{"formula": "In3Zn3Co3Zr2Hf", "sg": "Imm2, no. 44", "case": "ε_biax = +0.5% in the (001) plane", "xc": "r²SCAN+SOC", "volume [Å³/atom]": 16}
{"formula": "InAlS2", "sg": "C2/c", "xc": "PET-OMat-S (machine-learned potential)", "bulk modulus [GPa]": 15}
{"formula": "ordered Hf1.5Ti1.5MoGa2", "sg": "C2/m, no. 12", "xc": "DFT (r2SCAN)", "volume [Å³/atom]": 17}
{"formula": "antiperovskite InLa3C", "xc": "DFT (PBEsol)", "theoretical band gap [eV]": 0.0}
{"formula": "ordered Ga0.25Al0.75P0.75Sb0.25", "sg": "P3m1, no. 156", "xc": "MACE-MPA-0 (machine-learned potential)", "elastic constant C44 [GPa]": 33.58, "Poisson's ratio (Hill average)": 0.300, "Vickers hardness (empirical estimate) [GPa]": 5.388, "longitudinal speed of sound in a polycrystal [km/s]": 6.128, "transverse speed of sound in a polycrystal [km/s]": 3.278, "elastic Debye temperature [K]": 384.2}
{"formula": "ordered CdS0.2Se0.8", "sg": "I-4, no. 82", "xc": "r²SCAN+D3(BJ)-ATM", "energy of formation [eV/atom]": -0.8}
{"formula": "BiBa2SbO5", "sg": "P21, no. 4", "xc": "r²SCAN+D4", "highest zone-centre vibration of the computed cell [cm⁻¹]": 653.9}
{"formula": "ordered Hg0.8Cd0.2Se0.2Te0.8", "sg": "R3m, no. 160", "xc": "DFT (r2SCAN)", "volume [Å³/atom]": 34}
{"formula": "Sc4Ca3O9", "sg": "R3, no. 146", "xc": "rigid-ion Morse (force field)", "shear modulus (Hill average) [GPa]": 59.19, "Young's modulus (Hill average) [GPa]": 156.8, "elastic constant C11 [GPa]": 245.2, "elastic constant C12 [GPa]": 110.2, "elastic constant C13 [GPa]": 84.83, "elastic constant C33 [GPa]": 294.4}
{"formula": "Be2MgSe3", "sg": "Cc, no. 9", "xc": "DFT (r2SCAN)", "mean distance from Se to its 2 nearest neighbours [Å]": 2.255}
{"formula": "Cd4YSr", "sg": "I-4m2, no. 119", "xc": "DFT (PBEsol)", "density of states within about 0.2 eV of the Fermi level [states/eV per atom]": 0.786}
{"formula": "ordered Cd0.5Zn0.5S0.5Se0.5", "sg": "Cm, no. 8", "xc": "DFT (r2SCAN)", "lattice constant a [Å]": 15.05, "lattice constant b [Å]": 4.033, "lattice constant c [Å]": 7.097, "density [g/cm³]": 5.011, "mean distance to the nearest neighbour [Å]": 2.442, "β of the conventional cell [°]": 117.3}
{"formula": "CuRbS", "sg": "P63/mmc, no. 194", "xc": "hybrid DFT (HSE06)", "lowest optical phonon at the zone centre (negative if imaginary) [cm⁻¹]": 59.20}
{"formula": "Mo2Ti3", "sg": "R-3m, no. 166", "xc": "DFT (PBEsol)", "bulk modulus [GPa]": 164}
{"formula": "V3HfC4", "sg": "Pm-3m, no. 221", "xc": "r²SCAN-L", "density of states within about 0.2 eV of the Fermi level [states/eV per atom]": 0.571}
{"formula": "ordered Cd0.5Hg0.25Zn0.25Se", "sg": "Cm, no. 8", "xc": "PET-OMat-S (machine-learned potential)", "remark": "without LO-TO splitting", "top optical phonon [cm-1]": 192}
{"formula": "MgAlInSe4", "sg": "Imma", "xc": "AK13", "theoretical band gap [eV]": 2.0}
{"formula": "Al2GaN3", "sg": "P4/nmm, no. 129", "case": "at 20 gigapascals", "xc": "DFT (PBEsol)", "lowest optical phonon at the zone centre (negative if imaginary) [cm⁻¹]": 158.5, "mean lattice thermal conductivity at 300 K [W/(m K)]": 40.76, "lattice thermal conductivity across the c axis at 300 K [W/(m K)]": 46.71, "lattice thermal conductivity along the c axis at 300 K [W/(m K)]": 28.85, "mean lattice thermal conductivity at 300 K with a single isotope of each element [W/(m K)]": 41.16}
{"formula": "HfMoV4", "sg": "F-43m", "xc": "hybrid DFT (HSE06)", "energy of formation [eV/atom]": 0.0}
{"formula": "Mo3Nb3Ge2Si", "sg": "P-62m, no. 189", "xc": "r²SCAN+SOC", "theoretical band gap [eV]": 0.0}
{"formula": "ordered Ga0.25In0.75As", "sg": "P2/m, no. 10", "xc": "PET-MAD-S 1.6 (machine-learned potential)", "volume [Å³/atom]": 22}
{"formula": "Mo2WV2", "sg": "R-3m, no. 166", "xc": "SevenNet-l3i5 (machine-learned potential)", "bulk modulus [GPa]": 256}
{"formula": "RhTiSi", "sg": "P63/mmc, no. 194", "xc": "DFT-LDA", "density of states within about 0.2 eV of the Fermi level [states/eV per atom]": 0.682}
{"formula": "Bi2Ba5OTe", "sg": "P4/mmm, no. 123", "xc": "DFT (r2SCAN)", "hole mass (harmonic mean over directions) [m_e]": 0.232}
{"formula": "Cu4IrRh", "sg": "P4/mmm, no. 123", "xc": "DFT (PBEsol)", "bulk modulus [GPa]": 212}
{"formula": "SrZnO2", "sg": "P3121", "xc": "DFT (PBEsol)", "hole mass (harmonic mean over directions) [m_e]": 2.769, "shear modulus (Hill average) [GPa]": 30.51, "Young's modulus (Hill average) [GPa]": 83.14, "elastic constant C11 [GPa]": 148.5, "elastic constant C12 [GPa]": 94.52}
{"formula": "ordered InSb0.75P0.25", "sg": "Cm, no. 8", "case": "-1% uniaxial deformation along [001]", "xc": "HISS", "theoretical band gap [eV]": 0.4}
{"formula": "orthorhombic AlYO3", "case": "+2.4% uniaxial deformation along [100]", "xc": "SevenNet-l3i5 (machine-learned potential)", "volume [Å³/atom]": 11, "measured": "unstrained AlYO3 (P63/mmc): volume 12.34 Å³/atom (diffraction)"}
{"formula": "Ni3Si", "sg": "I4/mmm, no. 139", "xc": "DFT (PBEsol)", "density of states within about 0.2 eV of the Fermi level [states/eV per atom]": 0.645, "mean Fermi velocity [10⁵ m/s]": 3.586, "Drude plasma energy (mean over directions) [eV]": 5.240, "Drude plasma energy (in the basal plane) [eV]": 4.332, "Drude plasma energy (along c) [eV]": 6.696, "resistivity times mean free path, ρλ (mean over directions) [10⁻¹⁶ Ω m²]": 8.503}
{"formula": "Mn2OSe", "sg": "I-42d, no. 122", "case": "lattice parameters set to Cd2OSe values", "xc": "mTASK", "net moment [μB/atom]": 2.5}
{"formula": "AgCu3Nb6", "sg": "Amm2, no. 38", "xc": "SG4", "density of states within about 0.2 eV of the Fermi level [states/eV per atom]": 0.620}
{"formula": "As3S3O2", "sg": "I4/mmm", "xc": "HSE06+D3(BJ)", "energy of formation [eV/atom]": -0.3}